Within DFT (r2SCAN), AlTaZrC (101̄0) (space group P6₃mc) (5.5 Å thin film) is found to have a calculated band-gap energy of 0.00 eV.
AlIn₅ (space group Cmmm) was studied in HSEsol, where its calculated band-gap energy equals 0.00 eV.
Within WC, AlIn₂Sb₃ (010) (space group Pmmn) (11.7 Å thin film) (remark: doubtful: it includes the strain energy of another functional's geometry) is found to have an E_surf of 0.43 J/m2.
Within DFT (PBEsol), CdBa₂ (110) (space group I4/mmm) (11.9 Å thin film) is found to have a mean density of states in a window of roughly ±0.2 eV centred on EF of 1.104 states/eV per atom.
A neutral Sc-site vacancy (VSc) (14-fold site) in Ga₂RuSc₄Mg (space group R3̄m) (vs. pure elements, 32 atoms/cell) was studied in DFT (PBEsol), where its formation enthalpy equals 2.69 eV.
Within DFT (PBEsol), Sc5IrNi4 (space group P4/mmm) (remark: without LO-TO splitting) is found to have a highest phonon wavenumber at q = 0 (without LO–TO splitting) of 314 1/cm.
Within MVS, an ultrathin sheet of GeSe (space group R3̄m) (N = 2 layers) is found to have an electron affinity (EA) of 3.72 eV. When GeSe (Pnma) is measured, the electron affinity is 4.27 eV (ionisation energy less the band gap).
The (100) surface of NiSe (space group P42/mnm) (9.6 Å film) was studied in hybrid DFT (HSE06), where its mean density of states in a window of roughly ±0.2 eV centred on EF equals 0.685 states/eV per atom.
Within DFT (PBEsol), Zn substituting for In (next to 5 Ca, 3 In, 3 Pt and 1 Sn) in Ca2Pt2In3Sn (space group Cm) (16.7% Zn) is found to have a mean density of states in a window of roughly ±0.4 eV centred on EF of 0.391 states/eV per atom.
Mn substituting for Li in Li3NbO4 (space group I-43m) (1 in 12) was studied in DFT (PBEsol), where its total magnetic moment per cell equals 4 μ_B and its largest local magnetic moment (spin contribution) equals 3.784 μ_B.
Within DFT (PBEsol), Pt-site Ir (IrPt) in PtCa₂Si (space group R3m) (1 in every 7 substituted) is found to have an energy of substitution of 0.74 eV.
InSb-IV (space group Cmcm) was studied in MS-PBEl, where its mean density of states in a window of roughly ±0.4 eV centred on EF equals 0.357 states/eV per atom.